FeCl3 (R-3): calculated and measured properties

Volume: expt.: 23.12 Å³/atom (diffraction) | calculated: DFT (PBE) 27.71 Å³/atom
Cohesive energy: expt.: 277 kcal/mol, or 3 eV per atom (298 K); 3.05 eV per atom (heats of formation) | calculated: DFT (PBE) 3.07 eV/atom
Density: expt.: 2.898 g/cm³ (298 K); 2.904 g/cm³ (molysite) | calculated: DFT (PBE) 2.43 g/cm³
Formation energy: expt.: -399.5 kJ/mol, or -1.035 eV/atom (formation enthalpy, molysite, 298.15 K); -399.49 kJ/mol, or -1.0351 eV/atom (formation enthalpy, 298.15 K); -96.4 kcal/mol, or -1.05 eV/atom (formation enthalpy, 291 K) | calculated: DFT (PBE) -0.772 eV/atom